We ran r²SCAN on HfZrTi2Ge4Si4 in C222 (-0.75% uniaxial strain along [010]) and found that its a is 8.652 Å, its unit-cell edge length b is 8.782 Å, its lattice constant c is 5.044 Å, its density ρ is 6.657 g/cm³, its mean NN distance is 2.616 Å and its shortest Ti–neighbor distance in the first coordination shell is 2.641 Å.
We ran PBEsol on HgBi<sub>2</sub> in Fmmm, No. 69 and found that its E<sub>f</sub> is 0.04 eV per atom.
We ran HSE06@PBE on ordered In<sub>0.75</sub>Ga<sub>0.25</sub>Se in Pm, No. 6 ([100] axis strained uniaxially by -1.2%) and found that its computed smallest direct gap is 1.039 eV.
We ran PBE on a sheet of ZrTe<sub>2</sub> and found that its electronic DOS in a window of about ±0.2 eV centered on the Fermi energy is 0.297 states/eV per atom and its average two-dimensional elastic modulus E<sub>2D</sub> is 40.75 N/m.
When Mg2Cd4Se3Te3 in P3m1 is calculated with PBEsol, the volume is 30.7 A^3/atom.
We ran PET-MAD-S 1.6 (machine-learned potential) on Al<sub>7</sub>P<sub>6</sub>As in Cm, No. 8 and found that its G<sub>H</sub> is 46.63 GPa, its E<sub>VRH</sub> is 116.6 GPa, its Hill-averaged Poisson ratio is 0.251, its Vickers hardness predicted by an empirical model is 7.040 GPa, its v<sub>L</sub> (polycrystal) is 7.401 km/s and its polycrystalline shear wave velocity is 4.269 km/s.
We ran PBE on KNaNiF<sub>4</sub> in Fmm2, No. 42 (7.5 GPa) and found that its volume is 13.0 A^3/atom.
Measurements on unstrained Sr3AlAs3 (Cmce) find a volume of 28.48 Å³/atom (200 K, diffraction). We ran PET-OMAD-S (machine-learned potential) on Sr<sub>3</sub>AlAs<sub>3</sub> in Cmce, No. 64 ([100] axis strained uniaxially by -3%) and found that its volume is 27.6 A^3/atom.
When h-BN ([11-20] axis strained uniaxially by -3%) is calculated with LDA, the m<sub>h</sub>* (harmonic average over directions) is 0.926 m_e.
Measurements on CoSb3 (Im-3) find a volume of 23.05 Å³/atom (diffraction). When CoSb3 in Im-3 is calculated with PET-OMat-S (machine-learned potential), the volume is 23.7 A^3/atom.
In the lab, NbN (P-6m2) shows a volume of 10.44 Å³/atom (diffraction). When WC-type NbN in P-6m2, No. 187 is calculated with PBE, the volume is 11.0 A^3/atom.
We ran PBE on WReS4 in P-6m2 (remark: doubtful: it includes the strain energy of another functional's geometry) and found that its E<sub>f</sub> is -0.57 eV per atom.
When ordered CsCl<sub>0.5</sub>Br<sub>0.5</sub> in P4/mmm, No. 123 (+3% (001) biaxial strain, out-of-plane dimension fixed) is calculated with PBEsol, the ε(0) is 12.6.
In the lab, unstrained InSe (P-6m2) shows a band gap of 1.31 eV (4 K, near-band-edge photoluminescence peak). We ran B3PW91 on epsilon-InSe (ε<sub>biax</sub> = +1% in the (0001) plane) and found that its computed band-gap energy is 1.15 eV.
We ran PBE on InGaAlAs<sub>3</sub> in Imm2, No. 44 (ε<sub>biax</sub> = +3% in the (100) plane) and found that its a is 4.093 Å, its unit-cell edge length b is 4.288 Å, its lattice constant c is 18.21 Å, its density ρ is 4.534 g/cm³, its mean NN distance is 2.551 Å and its shortest In–neighbor distance in the first coordination shell is 2.674 Å.
We ran vdW-DF2 on SrCuSb in P6<sub>3</sub>/mmc, No. 194 (+3% (0001) biaxial strain, out-of-plane dimension fixed) and found that its electronic DOS in a window of about ±0.2 eV centered on the Fermi energy is 0.013 states/eV per atom, its ΔE vs. the undeformed cell is 18.54 meV atom⁻¹ and its average in-plane normal stress (+ tensile, − compressive) is 3.169 GPa.